First-principles data

Sc2HfO5 in Cmcm by G0W0@r²SCAN (with r²SCAN's spin-orbit coupling added) → smallest direct bandgap in single-shot GW (G₀W₀) with spin–orbit effects 7.43 eV, computed energy difference between the lowest direct and fundamental quasiparticle gaps (G₀W₀ including spin–orbit coupling) 0.07 eV
ZnN2H4Te in P1, #1, no spin by r²SCAN+D4 → average volume per atom 13 A^3/atom; vs experiment: ZnN2H4Te (P21): volume = 13.15 Å³/atom (293 K, diffraction)
pyrochlore lanthanum zirconium oxide by harmonic phonons in HSE06 (as a correction to r²SCAN's) → HSE06 mean phonon frequency ⟨ω⟩ 312.9 cm⁻¹, E_ZPE from HSE06 phonons 58.2 meV/atom, phonon ω_min over cell-doubling q (HSE06, < 0 if imaginary) 48 cm⁻¹, phonon ω_max (HSE06) 757 cm⁻¹
KInSe2 in Fdd2 by HSE06+D3 → average volume per atom 30 A^3/atom; vs experiment: KInSe2 (C2/c): volume = 31.17 Å³/atom (diffraction)
barium hypomanganate in R-3m, #166 by DFT (r2SCAN) → ΔEf -2.6 eV per atom
CuGe2As3 in Cc, #9 by DFT (PBEsol) → average volume per atom 22 A^3/atom
Ba5Ta2O10 in Cmc21, #36 by r²SCANh → computed band-gap energy 4.2 eV
Ca2MnTaO6 in P21/m, #11 by Meep, on r²SCAN with the gap of HSE06 → extinction ratio of the wire-grid polariser at a wavelength of 248 nm 5.1 dB, TM transmittance of the wire-grid polarizer at 248 nm 82 %
copper dibromide in C2/m, #12 by r²SCAN+rVV10 → maximum local moment m_max 0.47 Bohr magnetons, magnetic polarization J 0.00 T, magnetic energy difference ΔE = E_other − EFM (lowest-energy other order) -27 meV per magnetic atom; vs experiment: ordered moment = 0.39 μB (for Cu, at 1.8 K, by neutron diffraction, on a powder)
BaCaSn in Pnma, #62 by strained cells' levels (r²SCAN, without spin-orbit coupling) → deformation potential E_def of the valence band 2.6 eV
CuNbTe2 in P63mc, #186, element: Te by DFT (r2SCAN) → average screening-induced shift of the tellurium 3d5/2 level 0.70 eV
CdGa4As4S in R3m, #160 by r²SCAN+rVV10 → BTE-calculated LTC along the a axis at 300 K using r2SCAN 18.92 W m-1 K-1, b-axis lattice thermal conductivity at 300 K from the Boltzmann transport equation with r2SCAN 18.92 W m-1 K-1, κL along c at 300 K (r2SCAN-BTE) 9.01 W m-1 K-1, Λ50 at 300 K (phonon BTE, r2SCAN) 86.8 nm, isotopically pure average lattice thermal conductivity at 300 K (r2SCAN, BTE) 15.98 W m-1 K-1, 4-phonon to total scattering rate ratio for heat-carrying modes (phonon BTE, r2SCAN, 300 K) 14.0 %
ZnMoO4 in P2/c by r²SCAN+U → D_calc 5.72 g/cm³, energy relative to competing phases -29 meV/atom; vs experiment: ZnMoO4 (P-1): density = 4.34 g/cm³
Sr2CrNbO6 in Fm-3m, #225 by DFT (r2SCAN) → magnetic moment 0.0 μB per atom
olivine Lu2ZnS4 by DD-r²SCANH with spin-orbit coupling → computed band-gap energy 3.8 eV; vs experiment: band gap = 3.7 eV (olivine type)
MgGa2SiN4 in I-42m, #121 by hybrid DFT (HSE06) → computed minimum vertical gap between the valence and conduction bands 4.42 eV